Calculated properties

Compound, Space group, Functional, Result, experimental value
monoclinic Hg1 Mg2 Se3, No. 9, HSE, theoretical minimum direct energy gap 2.20 eV; theoretical band gap with SOC 2.08 eV; theoretical direct band gap with SOC 2.08 eV, -
cubic F1 Na3 Po1, No. 221, HSE, theoretical minimum direct energy gap 2.53 eV; theoretical band gap with SOC 1.72 eV; theoretical direct band gap with SOC 1.86 eV, -
monoclinic Cl6 Cr1 K1 Sc1, No. 15, HSE, theoretical minimum direct energy gap 3.26 eV, -
triclinic C₂₄H₄₀N₂O₄, No. 2, HSE, theoretical minimum direct energy gap 4.89 eV; theoretical band gap with SOC 4.89 eV, -
rhombohedral Br3 Ir1 Te6, No. 167, HSE, theoretical minimum direct energy gap 1.81 eV; theoretical band gap with SOC 1.31 eV; theoretical direct band gap with SOC 1.60 eV, -
monoclinic Br4 Li1 Pa1, No. 12, HSE, theoretical minimum direct energy gap 0.91 eV, -
trigonal Br6 Mn1 Pb1, No. 162, HSE, theoretical minimum direct energy gap 0.90 eV; theoretical band gap with SOC 0.73 eV, -
monoclinic ordered SrI₁.₅Cl₀.₅, No. 12, HSE, theoretical minimum direct energy gap 4.74 eV; theoretical band gap with SOC 4.48 eV; theoretical direct band gap with SOC 4.49 eV, -
monoclinic Cl1 Co2 F3, No. 12, HSE, theoretical minimum direct energy gap 4.77 eV, -
monoclinic Na3 Np2 S6 Sr1, No. 12, HSE, theoretical minimum direct energy gap 0.12 eV, -
monoclinic C₁₄H₁₈BrF₂NO₃, No. 4, HSE, theoretical minimum direct energy gap 5.39 eV; theoretical band gap with SOC 5.30 eV, -
monoclinic Ru₄H₃BC₁₂O₁₂, No. 8, HSE, theoretical minimum direct energy gap 3.58 eV; theoretical band gap with SOC 3.53 eV, -
tetragonal lanthanum gallium oxide (LaGaO₃), No. 140, HSE, theoretical minimum direct energy gap 5.05 eV; theoretical band gap with SOC 4.87 eV, "LaGaO3 (Pnma): band gap 4.4 eV; LaGaO3 (orthorhombic perovskite, Pnma): band gap 4.4 eV"
rhombohedral O13 Pb4 Sb3 Tl1, No. 160, HSE, theoretical minimum direct energy gap 2.45 eV; theoretical band gap with SOC 2.20 eV; theoretical direct band gap with SOC 2.34 eV, -
trigonal Ge1 O6 Sn1 Ti1, No. 163, HSE, theoretical minimum direct energy gap 4.39 eV; theoretical band gap with SOC 4.09 eV; theoretical direct band gap with SOC 4.39 eV, -
rhombohedral K2 O12 Pu1 W3, No. 166, HSE, theoretical minimum direct energy gap 2.79 eV, -
cubic Cs2 O3 Sn2, No. 199, HSE, theoretical minimum direct energy gap 2.16 eV; theoretical band gap with SOC 2.05 eV; theoretical direct band gap with SOC 2.05 eV, -
monoclinic ferric niobate (FeNbO₄), No. 12, GW (G₀W₀@r²SCAN), theoretical minimum direct energy gap 3.22 eV; theoretical band gap with SOC 3.10 eV; quasiparticle weight at the valence band maximum 0.71; CBM quasiparticle weight Z 0.66, "FeNbO4 (alloy, Pbcn): band gap 2.08 eV (photoelectrochemical spectral response)"
Na2Cu(SO4)2·2H2O, P21/c, r²SCAN, theoretical minimum direct energy gap 1.68 eV, -
orthorhombic Bi3 Cl4 Eu1 O4, No. 25, HSE, theoretical minimum direct energy gap 2.03 eV, -
rhombohedral Ag2 Br6 Hf1, No. 148, HSE, theoretical minimum direct energy gap 3.74 eV; theoretical band gap with SOC 3.47 eV; theoretical direct band gap with SOC 3.70 eV, -
monoclinic Ba1 Fe4 O7 Y1, No. 5, HSE, theoretical minimum direct energy gap 2.07 eV, -
La3AgSnSe7, P63, HSE, theoretical minimum direct energy gap 2.32 eV; theoretical band gap with SOC 2.11 eV; theoretical direct band gap with SOC 2.21 eV, -
tetragonal F3 Li3 Ni1 O1, No. 123, HSE, theoretical minimum direct energy gap 4.71 eV, -